Crystal & Symmetry & experiment & Functional & Result \\
\hline
CaAl2Si2-type As$_2$BaCd$_2$ & - & band gap 0.4 eV (CaAl2Si2-type trigonal, ceramic, four-probe electrical resistivity versus temperature) & r2SCANh & calculated E$_g$^dir 1.13 eV; calculated band gap with SOC 1.03 eV; calculated density 6.16 g/cm3; ΔE vs. competing phases -91 meV per atom \\
ordered InSb$_{0.75}$P$_{0.25}$ & Pmm2, orthorhombic & - & HSE06 & calculated E$_g$^dir 0.27 eV \\